Within GGA-PBEsol, α′-Ag3In (Pm-3m) is found to have an a-axis length of 4.138 angstrom, a mass density of 10.28 g/cm^3, a mean nearest-neighbour distance of 2.926 angstrom and a shortest interatomic distance d_min of 2.926 angstrom. In experiments on Ag3In (Pm-3m), a = 4.144 Å (diffraction).
Within PET-OMAD-S+D3(BJ) (machine-learned potential), Ga2AlP3 (P3m1) is found to have a volume per atom of 19.7 Å³ per atom.
Within HSE06@PBE, a rutile germanium dioxide(110) slab (P4₂/mnm) (slab thickness = 12.5 Å) is found to have a calculated VBM–CBM gap of 3.07 eV. In the lab, bulk GeO2 (rutile, P42/mnm) shows a band gap of 4.68 eV (10 K, optical absorption).
Within LAK, antimony-site tellurium (Te_Sb) in indium aluminum antimonide (InAlSb₂) (P-4m2) (1/16 substitution) (remark: doubtful: it includes the strain energy of another functional's geometry) is found to have a substitution energy of 0.56 eV.
tetragonal strontium nickel molybdate was studied in MACE-MPA-0 (machine-learned potential) (remark: not the ground state), where its volume per atom equals 12.7 Å³ per atom. As measured, it has a volume of 12.16 Å³/atom (diffraction).
ScInO3 (R3c) was studied in GGA-PBE, where its static dielectric constant ε0 equals 17.7.
A (010) slab of lithium palladium oxide (Li₂PdO₂) (Immm) (slab thickness = 7.6 Å) was studied in r²SCAN, where its calculated VBM–CBM gap equals 1.33 eV.
Within r²SCAN, corundum-type indium oxide (remark: doubtful: it includes the strain energy of another functional's geometry) is found to have a ΔEf of -1.82 eV/atom. When it is measured, the formation enthalpy is -925.92 kJ/mol (α, 298 K).